First-principles data

ScFeCo in Imma, orthorhombic
functional: DFT (PBE)
calculated density: 6.29 g/cm^3
energy above the lowest-energy combination of other phases: -12 meV per atom
cohesive energy (E_coh): 5.01 eV per atom
DOS at the Fermi level: 0.88 per eV per atom

Li3Ca4Al2H9 in I4mm, tetragonal
functional: DFT (r2SCAN)
remark: the crystal is unstable
H2 release energy: -1.57 eV per molecule

Sr2AsI2 in C2/m
functional: r2SCAN+rVV10
magnetic moment per atom: 0.00 Bohr magnetons per atom

CsBiSe2 in C2/c
functional: r2SCAN+rVV10
remark: the crystal is unstable
reaction energy for release of solid selenium: 0.69 eV per Se atom

rock-salt EuTe in Fm-3m
functional: r2SCAN+rVV10
magnetic moment per atom: 3.50 Bohr magnetons per atom

beryllium silicate in Pmn21, orthorhombic
functional: hybrid DFT (HSE06)
magnetic moment per atom: 0.00 Bohr magnetons per atom

KNiAsO4 in R-3, rhombohedral
functional: r2SCAN+U
E_form: -1.68 eV per atom

Cs2CoMnS4 in C2/c, monoclinic
functional: DFT (r2SCAN)
calculated density: 3.62 g/cm^3
energy above the lowest-energy combination of other phases: -17 meV per atom
cohesive energy (E_coh): 3.70 eV per atom

MgTa4C5 in I4/mmm, tetragonal
functional: DFT (r2SCAN)
magnetic moment per atom: 0.00 Bohr magnetons per atom

Mn5Co3As4 in Pm, monoclinic
functional: DFT (r2SCAN)
magnetic moment per atom: 0.84 Bohr magnetons per atom

PdICl in P-1, triclinic
functional: r2SCAN+rVV10
E_form: -0.45 eV per atom

Be2Au2Cr3O12 in C2, monoclinic
functional: DFT (PBE)
theoretical minimum direct energy gap: 0.46 eV

Cr5O9Cl6 in Pm
functional: r2SCAN+rVV10
magnetic moment per atom: 0.00 Bohr magnetons per atom

Pt6Si2B in P-62m, hexagonal
functional: DFT (r2SCAN)
calculated density: 16.62 g/cm^3
energy above the lowest-energy combination of other phases: 198 meV per atom
cohesive energy (E_coh): 5.92 eV per atom
DOS at the Fermi level: 0.39 per eV per atom

Li5Fe2N4 in I222, orthorhombic
functional: DFT (r2SCAN)
calculated density: 3.19 g/cm^3
cohesive energy (E_coh): 3.79 eV per atom

FeVO4·H2O in P-1, triclinic
functional: r2SCAN+U
magnetic moment per atom: 0.00 Bohr magnetons per atom

Na2NpF6 in Immm, orthorhombic
functional: DFT (r2SCAN)
calculated density: 5.37 g/cm^3
energy above the lowest-energy combination of other phases: -43 meV per atom
cohesive energy (E_coh): 4.91 eV per atom

molybdenum phosphide in P-6m2, hexagonal
functional: DFT (PBE)
V/N: 14.5 Å^3/atom
experiment: volume = 14.35 Å³/atom (diffraction)

K2MgSc2S5 in P3m1, trigonal
functional: r2SCAN+rVV10
theoretical minimum direct energy gap: 2.85 eV

Na3ICl2 in Cmcm, orthorhombic
functional: DFT (PBE)
bulk modulus B_0: 15 GPa

AgNiCl4 in P2/m, monoclinic
functional: r2SCAN+rVV10
calculated density: 3.98 g/cm^3
energy above the lowest-energy combination of other phases: 36 meV per atom
cohesive energy (E_coh): 3.04 eV per atom
DOS at the Fermi level: 0.31 per eV per atom

ZnPtO3 in R-3, rhombohedral
functional: hybrid DFT (HSE06)
theoretical E_g: 3.36 eV

CoO2 in P42/mnm
functional: DFT (r2SCAN)
E_form: -1.12 eV per atom

K2NaMoO3F3 in P42nm, tetragonal
functional: hybrid DFT (HSE06)
theoretical minimum direct energy gap: 4.65 eV